Ge1 O6 Si2 (C2, #5), uniaxial strain ∥ [001]: -0.8% by rigid-ion Morse (force field) => volume 13.7 Å³/atom
LiFeS2 (P-3m1) by LDA => volume 13.3 Å³/atom
Ga6 In2 S3 Se5 (P3m1, #156), uniaxial strain ∥ [11-20]: -1.6% by SevenNet-0+D3(BJ) (machine-learned potential) => volume 24.6 Å³/atom
Si1 Ti1 V1 (R3m, #160), pressure: 12 GPa by r2SCAN => volume 14.5 Å³/atom
Cd1 Te2 Zn1 (R3m, #160), (0001) biaxial strain, ε = -2.4% by PET-OMat-S (machine-learned potential) => volume 31.8 Å³/atom
Hf2 Mn1 Ni1 (P4/mmm, #123) by PBEsol => volume 15.2 Å³/atom
O2 Pb1 Se1 Zr1 (P4/mmm, #123) by LDA => volume 18.1 Å³/atom
Cu1 Na1 Se1 (P4/nmm, #129) by WC => volume 18.5 Å³/atom; vs experiment: volume = 19.11 Å³/atom (diffraction)
Cs2 O3 Pb1 (Cmc21, #36) by PET-MAD-S 1.6 (machine-learned potential) => volume 22.7 Å³/atom
Co4 Si1 Y1 (P-6m2, #187) by MACE-MPA-0 (machine-learned potential) => volume 13.8 Å³/atom
O5 Sn3 Zn2 (R-3m, #166) by MACE-MPA-0 (machine-learned potential) => volume 14.0 Å³/atom
B1 ZnO by r2SCAN+D3(BJ)-ATM => volume 9.6 Å³/atom; vs experiment: ZnO (P63mc): volume = 11.90 Å³/atom (298 K, diffraction)
Nb1 O8 Sc2 Ta1 (C2, #5) by PBE => volume 11.3 Å³/atom
CaZrO3 (Cm), -2.4% biaxial strain in the (010) plane by rigid-ion Morse (force field) (remark: doubtful: it relaxed to a cell whose proportions differ from the given one's by over 8%) => volume 12.9 Å³/atom; vs experiment: unstrained CaZrO3 (Pm-3m): volume = 12.99 Å³/atom (diffraction)
Cu5 Mg3 (C222, #21) by EAM (force field) => volume 16.0 Å³/atom
I6 Li2 Pd1 (I4/mmm, #139), pressure: 0.5 GPa by MACE-MPA-0 (machine-learned potential) (remark: doubtful: it relaxed to a cell whose proportions differ from the given one's by over 8%) => volume 34.8 Å³/atom